According to optB88-vdW, Sr₂ScSbO₆ (space group No. 12) has a calculated smallest direct gap of 2.971 eV.
According to r2SCAN meta-GGA, GaAlN2 (space group P4/mmm) (+2% biaxial strain in the (100) plane) has a calculated smallest direct gap of 2.468 eV.
At the SOGGA11 level, Ba6STeSe4 (space group C2/m) shows a calculated smallest direct gap of 2.605 eV.
According to r²SCAN0, In2AlAs2Sb (space group I-4m2) (at 1.5 GPa) has a calculated smallest direct gap of 1.747 eV.
At the DD-RSH-CAM level, ordered NaScSe₀.₅Te₁.₅ (space group No. 5) shows a calculated smallest direct gap of 3.563 eV.
At the AM05 level, BaLa2SnO6 (space group R3) (+1.5% uniaxial strain along [0001]) shows a calculated smallest direct gap of 3.480 eV.
According to rMGGAC, SrGeV₂O₈ (space group No. 147) has a calculated smallest direct gap of 3.839 eV.
According to HSE06 hybrid DFT, AlBP₂ (space group No. 160) (at a pressure of 4.5 GPa) has a calculated smallest direct gap of 2.520 eV.
At the SCAN+rVV10 level, ordered Ga₀.₅Al₀.₅As (space group No. 160) shows a calculated smallest direct gap of 1.288 eV.
According to DFT (PBEsol), strontium pyrotantalate (space group No. 63) (sheared by +2.25% between the [100] and [001] axes) has a calculated smallest direct gap of 2.924 eV. In experiments on unstrained Sr2Ta2O7 (Cmcm), the band gap is 4.6 eV.
At the HSE06 hybrid DFT level, MgZrIrTl (space group No. 216) shows a calculated smallest direct gap of 1.618 eV, a hole mass (harmonic mean over directions) of 0.472 m_e, a shear modulus (Hill average) of 40.16 GPa, a Young's modulus (Hill average) of 110.0 GPa, an elastic constant C11 of 157.2 GPa and an elastic constant C12 of 132.5 GPa.
At the CAM-B3LYP+SOC level, ordered HgTeSe₁.₅S₀.₅ (space group No. 8) (+1.5% biaxial strain in (001), no Poisson relaxation) shows a calculated smallest direct gap of 3.619 eV.
According to B1WC, paraelectric barium aluminate has a calculated smallest direct gap of 5.610 eV. In experiments on BaAl2O4 (P63), the optical gap is 6.5 eV (roughly, at 10 K, by ultraviolet excitation spectroscopy, on a powder).
According to HISS, InGa₅BAs₇ (space group No. 160) ([0001] axis strained by +3%, remaining dimensions unchanged) has a calculated smallest direct gap of 0.366 eV, an energy relative to the unstrained cell of 10.84 meV/atom and a uniaxial stress, positive in tension of 5.170 GPa.
At the HSE06 hybrid DFT level, ScCd₃AlO₆ (space group No. 160) (at a pressure of 16 GPa) shows a calculated smallest direct gap of 2.147 eV.
At the r2SCAN meta-GGA level, KScSSe (space group P3m1) shows a calculated smallest direct gap of 2.560 eV.
According to HSE06 hybrid DFT, LaAs₂O₄Br (space group No. 123) has a calculated smallest direct gap of 1.475 eV.
According to PBEsol+SOC, NaFeO3 (space group R-3) has a calculated smallest direct gap of 0.782 eV.
At the TASK level, B5N4P (space group I-4) shows a calculated smallest direct gap of 4.454 eV.
At the DSH level, YAuSe2 (space group C2/m) shows a calculated smallest direct gap of 3.512 eV.
According to HSE06 hybrid DFT, chalcopyrite beryllium silicon nitride (at a pressure of 5 GPa) has a calculated smallest direct gap of 4.892 eV.
At the DD-r²SCANH level, Lu2YAlO6 (space group R-3) (on the lattice of La2YAlO6) shows a calculated smallest direct gap of 6.294 eV.
At the HSE06 hybrid DFT level, CsLuO₂ (space group No. 194) shows a calculated smallest direct gap of 4.399 eV.
According to PBEsol+D3(BJ), MgCd₂Zn₃Te₆ (space group No. 156) has a calculated smallest direct gap of 1.034 eV.